orthorhombic lead zirconate (space group No. 38), under biaxial strain of +3% in the (100) plane by PBE => atomic volume 15.6 A^3/atom; vs expt.: unstrained PbZrO3 (Amm2): volume = 14.36 Å³/atom (diffraction)